First-principles data

According to DFT-PBE, trigonal Si₂GeSn (P3m1) (remark: doubtful: it includes the strain energy of another functional's geometry) has a heat of formation of 0.1 eV atom⁻¹.

At the PBE+D3(BJ) level, the (110) surface of chalcopyrite AgGaS2 (I-42d) (18.0 Å film) shows an electron affinity χ of 4.1 eV.

At the DFT-PBE level, a neutral Ga vacancy (next to 4 P) in Ga3P2As (P3m1) (24-atom cell) shows a total spin moment ms of the cell of 1.085 Bohr magnetons and a maximum site-projected spin moment of 0.155 Bohr magnetons.

At the DFT-r2SCAN level, an indium dopant on a magnesium site (InMg) in tetragonal CaMgHf₂P₄ (P4/mmm) (1-in-8 replacement) shows a DOS near EF (about ±0.4 eV) of 0.207 states/eV per atom.

At the DFT (LDA) level, trigonal WSSe (P-3m1) shows a directional harmonic mean hole mass ⟨1/mh*⟩⁻¹ of 0.809 m0.

According to DFT-PBE, rhombohedral Zr₃O (R-3c) has a lattice parameter along the a axis of 5.659 Å and a length of lattice vector c of 15.63 Å. Experiment gives Zr3O (R-3c) a = 5.63, c = 15.592 Å (diffraction).

According to DFT (LDA), a (0 1 0) slab of monoclinic In₄AlP₃As₂ (Cm) (8.3 Å thick film) has an ionisation energy of 5.4 eV.

According to DFT-PBEsol, a neutral copper vacancy defect (VCu) (site 2 of 2) in hexagonal Cu₆ZnGe (P-6m2) (periodic cell with 24 atoms) has a DOS near EF (about ±0.4 eV) of 0.320 states/eV per atom.

At the DFT-PBE level, a (1 1 1) slab of antifluorite lithia (16.0 Å thick film) shows an electron affinity χ of 1.0 eV.

According to PBEsol0, monoclinic Mg₂TiSiO₆ (Cm) has a computed bandgap of 4.4 eV.

At the DFT-PBEsol level, neutral antisite boron on the aluminum sublattice (BAl) in monoclinic FeAl₂B₆ (C2/m) (27 atoms per supercell, pure elements as reference) shows a formation enthalpy of 2.1 eV.

According to DFT-PBE, Ge substituting for Ga in Al2Ga2SiO8 (C2/m) (1 in 4) has a lattice parameter along the a axis of 12.25 Å, a lattice parameter b of 2.920 Å, a length of lattice vector c of 9.347 Å, an average nearest-neighbor distance at the 4-coordinate dopant site of 1.905 Å and a volume change per atom of 1.488 %.

According to DFT (LDA), a neutral N interstitial in Mg2SnSiN4 (I-4) (32-atom cell) has a largest host-atom relaxation distance of 0.788 Å.

At the DFT-PBEsol level, rhombohedral NaAgClBr (R3m) shows a computed min. direct gap of 2.199 eV.

According to SevenNet-0 (machine-learned potential), TaWMo (Cmmm) has a volume of 17 Å³ per atom.

According to DFT-PBEsol, a (11-20) slab of trigonal lithium calcium hexafluoroaluminate (LiCaAlF₆) (P312) (10.0 Å thick film) has a specific surface energy of 0.7 J/m2.

At the MACE-MPA-0 (machine-learned potential) level, a boron dopant on a carbon site (BC) in rhombohedral TiTaC₂ (R-3m) (1-in-14 replacement) shows a ΔE_sub of 0.6 eV.

According to HSE06+D3(BJ), a (11-20) slab of rhombohedral In₂Ga₃PAs₄ (R3m) (4.1 Å thick film) has an ionisation energy of 5.7 eV.

According to DFT-PBE, a (0 1 0) slab of monoclinic GeSi₃C₄ (Cm) (5.7 Å thick film) has an ionisation energy of 4.9 eV.

According to DFT-PBEsol, a (0 1 0) slab of orthorhombic ZrPtSi (Pnma) (7.8 Å thick film) has a work function φ of 4.5 eV.

At the DFT-r2SCAN level, monoclinic Cd₂Hg₃ZnSe₆ (Cm) shows a heat of formation of -0.5 eV atom⁻¹.

According to DFT-PBEsol, the (10-10) surface of hcp Cd (P63/mmc) (12.7 Å film) (remark: doubtful) has a specific surface energy of 0.5 J/m2. In the lab, Cd (phase not stated) shows a mean surface energy of 0.67 J/m² (573 K).

At the DFT (LDA) level, a neutral aluminum vacancy defect (VAl) (6-fold site) in δ-Al₃Ni₂ (P-3m1) (Al-rich case, periodic cell with 30 atoms) (remark: doubtful: it includes the strain energy of another functional's geometry) shows a formation enthalpy of 3.5 eV.

At the DFT-PBEsol level, a neutral Ni-on-Si antisite in NiSi2 (Fm-3m) (24-atom cell) shows a mean outward displacement of first-shell atoms from the defect site of 0.098 Å and a largest host-atom relaxation distance of 0.120 Å.